In experiments on Ga4PAs3 (alloy, F-43m), the band gap is 1.72 eV (film, photoluminescence). The (010) surface of Ga4PAs3 (Cm) (6.0 Å film) was studied in DFT-LDA, where its calculated Eg (direct) equals 0.608 eV.